Crystal	Space group	System	Theory	Remark	Result	observed
In3P2As	C222, orthorhombic	-	HSE06	doubtful: it includes the strain energy of another functional's geometry	energy relative to the I-4m2 order -0.354 meV/atom	-
fluorite cadmium difluoride	-	same cell size and shape as CaF2	HSE06@PBE	-	calculated smallest direct gap 5.455 eV	unstrained CdF2 (Fm-3m): smallest direct gap = 8.4 eV
Si3Ge5	P-43m, cubic	-	rSCAN	-	lowest optical phonon at the zone centre (negative if imaginary) 95.88 cm⁻¹	-
3C-SiC	F-43m	+1% biaxial strain in the (111) plane	PET-OMat-S (machine-learned potential)	-	lowest optical phonon at the zone centre (negative if imaginary) 756.5 cm⁻¹	-
KLi3H8N4	I-4	-	vdW-DF-C09	-	mean electron effective mass 0.55 m_e	-
MgSnF4	Pmn21, orthorhombic	same cell size and shape as MgGeF4	rev-vdW-DF2	-	calculated smallest direct gap 3.708 eV	-
ScAuP	P-62m, hexagonal	-	PET-OMat-S (machine-learned potential)	without LO-TO splitting	highest zone-center phonon frequency 273 cm-1	-
GaB3P4	Amm2, orthorhombic	ordered Ima2 structure	PET-OMat-S (machine-learned potential)	-	bulk modulus 125 GPa	-